Q: What does PBE+D3 give for Ga_Al^{0} in ZnAlGaSe4 (space group I-4) (35-atom cell)?
A: The calculated widest gap in the density of states around E_F is 1.861 eV and the calculated energy gap between occupied and unoccupied states is 1.861 eV.

Task: estimate the RPBE result for La substituting for Sr in SrGaAlTe4 (space group I222) (1 in 4) (remark: doubtful: it includes the strain energy of another functional's geometry).
Answer: ΔE_sub 0.88 eV

Task: estimate the DFT-PBEsol result for ordered NaLiTe0.5Se0.5 (space group R3m).
Answer: volume per atom 24.7 Å³/atom

Q: What does DFT-PBEsol give for Sc_Hf in C15 HfMo2 (25% Sc)?
A: The DOS within ~0.4 eV of E_F is 0.672 states/eV per atom.

Task: estimate the PBE+D3(BJ) result for a two-dimensional (2D) nanosheet of ordered SnS0.5Se1.5 (space group Pm) (1 layer).
Answer: cleavage energy E_cl 0.35 J/m^2

Q: What does DFT-PBEsol give for Nb substituting for Re in ReO3 (space group P6322) (under +1.5% of biaxial strain in the (0001) plane, 16.7% Nb)?
A: The unit-cell edge length a is 4.920 Å, the cell length c is 4.461 Å, the average of the 6 shortest interatomic distances from the doping site is 1.972 Å and the relative change in volume per atom is 1.429 %.

Q: What does DFT-PBEsol give for a thin (0001)-oriented layer of aluminium oxide (about 9 Å thick, with In for the outermost Al)?
A: The E_vac − E_VBM is 4.57 eV.

Task: estimate the PBE+D3(BJ) result for a two-dimensional (2D) nanosheet of Be2PI (space group R3m) (2 layers) (remark: doubtful).
Answer: EA 4.65 eV

Task: estimate the DFT-PBE result for Co4Al3Fe (space group Im-3m).
Answer: DOS within ~0.4 eV of E_F 0.483 states/eV per atom, spin polarization near the Fermi level 26.56 % and largest single-site spin moment (m_max) 2.671 μ_B

When ZrO2 (monoclinic, P21/c) is measured, the mean surface energy is 3.4 J/m² (surface enthalpy, anhydrous surface, averaged over facets, calorimetry on nanoparticles).
Task: estimate the DFT-PBEsol result for a (001) slab of monoclinic zirconium oxide (8.0 Å film) (remark: doubtful: it includes the strain energy of another functional's geometry).
Answer: surface formation energy 1.42 J/m^2

Task: estimate the B3LYP result for ScPb2BiO6 (space group Amm2).
Answer: calculated energy band gap 1.06 eV

Task: estimate the DFT-PBEsol result for a (10-10) slab of Pb6S5Se (space group P-3m1) (7.4 Å film).
Answer: E_vac − E_VBM 5.15 eV

Task: estimate the DFT-PBEsol result for a (10-11) slab of Ir4Cd (space group R-3m) (7.1 Å film).
Answer: DOS within ~0.2 eV of E_F 1.244 states/eV per atom

Q: What does DFT-PBE give for PdPtCd4Zn2 (space group Pmm2)?
A: The DOS within ~0.4 eV of E_F is 0.346 states/eV per atom.

Q: What does DFT-PBE give for a (100) slab of GaIn2PAs2 (space group I-4m2) (8.4 Å film)?
A: The calculated energy band gap is 0.90 eV.

Q: What does DFT (LDA) give for a (101) slab of strontium iron arsenide (space group I4/mmm) (3.8 Å film) (remark: doubtful)?
A: The calculated energy band gap is 0.19 eV.

Task: estimate the DFT-HSE06 result for a (001) slab of beta-bismuth(III) arsenate (11.6 Å film).
Answer: calculated energy band gap 3.91 eV

Task: estimate the WC result for V_O^{0} (site 3 of 4) in LiNiP2O7 (space group C2) (33-atom cell).
Answer: DOS within ~0.4 eV of E_F 0.214 states/eV per atom, spin polarization near the Fermi level -48.99 %, net spin magnetisation per cell 5.026 μ_B and largest single-site spin moment (m_max) 1.618 μ_B

Task: estimate the PBE+D3(BJ) result for ordered Cs0.5K0.5HF2 (space group I422).
Answer: volume per atom 16.9 Å³/atom

Task: estimate the PBE+D3(BJ) result for Hg2AsI (space group R3m).
Answer: E_f -0.12 eV per atom

Task: estimate the DFT-PBEsol result for the (010) surface of M'-YTaO4 (space group P2/c) (16.6 Å film).
Answer: EA 3.50 eV

Q: What does DFT-r2SCAN give for V_Si^{0} (site 1 of 3) in TaSi3C4 (space group Cm) (24-atom cell)?
A: The average outward breathing displacement of the defect's nearest neighbours is 0.147 Å and the largest atomic shift in the host crystal is 0.204 Å.

Q: What does DFT-PBEsol give for a (110) slab of ordered Ta0.25Nb0.75 (space group Fm-3m) (4.6 Å film)?
A: The DOS within ~0.2 eV of E_F is 1.343 states/eV per atom.

In experiments on SiO2 (P3221), the volume is 13.03 Å³/atom (diffraction).
Q: What does MACE-MPA-0+D3(BJ) (machine-learned potential) give for alpha-quartz silicon dioxide (space group P3221)?
A: The volume per atom is 12.7 Å³/atom.

Q: What does MACE-MPA-0 (machine-learned potential) give for La3YAl4O12 (space group Im-3m)?
A: The maximum zone-centre phonon frequency ω_max of the modelled cell is 715.0 cm-1.

Task: estimate the DFT-PBEsol result for Al5AsSb4 (space group R3m) (remark: without LO-TO splitting).
Answer: highest optical phonon frequency at Γ 353 cm-1

Task: estimate the DFT-PBEsol result for Pb_Ti (next to 6 Si, 2 Ti and 4 W) in ordered TiW0.5Mo0.5Si2 (space group Pmm2) (1 in 8).
Answer: unit-cell edge length a 3.054 Å, b-axis lattice constant 8.017 Å, cell length c 4.813 Å, average of the 12 shortest interatomic distances from the doping site 2.881 Å and relative change in volume per atom 2.829 %

Task: estimate the PBE0@PBE result for a two-dimensional (2D) nanosheet of ZrPtS2Se2 (space group Pm) (4 layers) (remark: doubtful).
Answer: E_vac − E_VBM 5.96 eV

Task: estimate the LDA (VWN) result for a two-dimensional (2D) nanosheet of ordered InSe0.5S0.5 (space group P-3m1) (2 layers).
Answer: calculated direct gap E_g,dir 1.114 eV

Task: estimate the DFT-PBE result for a thin (11-20)-oriented layer of elemental antimony (about 9 Å thick).
Answer: WF 4.32 eV

Q: What does DFT-HSE06 give for a (100) slab of Al3P2As (space group Imm2) (5.9 Å film)?
A: The E_vac − E_VBM is 5.97 eV.

Task: estimate the DFT (LDA) result for the (11-20) surface of CdSnPAs (space group R3m) (4.2 Å film) (remark: doubtful: it includes the strain energy of another functional's geometry).
Answer: surface formation energy 0.54 J/m^2